Calculated properties

At the DFT (r2SCAN) level, a (1 0 0)-oriented surface of Li2Sn5 [P4/mbm] (10.2-Å-thick slab) shows a work function φ of 3.90 eV.

According to SCAN, a neutral Ti vacancy in TiHfCN [P4/mmm] (32-atom cell) has a near-Fermi-level density of states (DOS, window half-width ≈ 0.4 eV) of 0.212 states/eV per atom.

According to HSE06@PBE, an isolated sheet of ordered HfS0.5Se1.5 [P-3m1] (1L) has an E_vac − E_CBM of 4.65 eV.

According to DFT (LDA), PbZrS3 [Pnma] has a volume per atom of 22.3 Å3/atom. When it is measured, the volume is 23.63 Å³/atom (diffraction).

At the DFT (PBEsol) level, a neutral P vacancy (next to 2 Al and 2 Ga) in GaAl3P3As [Cm] (under -1% of biaxial strain in the (001) plane (on the ordered crystal's own axes), 32-atom cell) (remark: doubtful) shows a total spin moment per cell of 0.256 μB and a largest local spin magnetic moment μ_spin of 0.032 μB.

At the DFT (PBE) level, a neutral niobium antisite on the tungsten site in Nb2WCrN2 [P4mm] (calculated in a cell of 24 atoms) shows an average nearest-neighbor outward relaxation at the defect site of 0.025 angstrom and a displacement d_max of the most displaced host atom of 0.025 angstrom.

According to r2SCAN+rVV10, SrBiSbO6 [P312] has a volume per atom of 15.1 Å3/atom.

According to MEAM (force field), a (1 1 0)-oriented surface of B2 CoAl [Pm-3m] (5.9-Å-thick slab) has a surface energy of 1.76 J/m2.

At the MACE-MPA-0+D3(BJ) (machine-learned potential) level, the (100) surface of ZnSnO3 [C2/m] (12.6 Å film) shows a surface energy of 0.94 J/m2.

At the MACE-MPA-0 (machine-learned potential) level, Ti2AlAs [Imm2] shows a ΔE_f of -0.50 eV per atom.

At the BLYP level, a neutral antimony monovacancy (next to 1 Al and 3 In) in ordered In0.5Al0.5Sb [R3m] (calculated in a cell of 28 atoms) shows a calculated largest energy gap near the Fermi level of 0.508 eV and a calculated ε(lowest unoccupied) − ε(highest occupied) of 0.000 eV.

According to DFT (PBEsol), a (1 0 0)-oriented surface of α-NbPd3 (3.9-Å-thick slab) has a work function φ of 4.94 eV.

According to DFT (PBE), epsilon-CoSi has a volume per atom of 10.9 Å3/atom.

According to DFT (PBE), a neutral nitrogen monovacancy (next to 4 Hf and 2 Zr) in ordered Zr0.5Hf0.5N [P4/mmm] (calculated in a cell of 32 atoms) has a near-Fermi-level density of states (DOS, window half-width ≈ 0.4 eV) of 0.336 states/eV per atom.

According to PET-OMat-S (machine-learned potential), zinc on the aluminum site (site 1 of 4) in Al4HfZrC5 [R3m] (1/12 substitution) has a substitution energy of 2.74 eV.

According to DFT (r2SCAN), a (1 0 0)-oriented surface of RuB2 [Pmmn] (5.7-Å-thick slab) has a work function φ of 5.07 eV.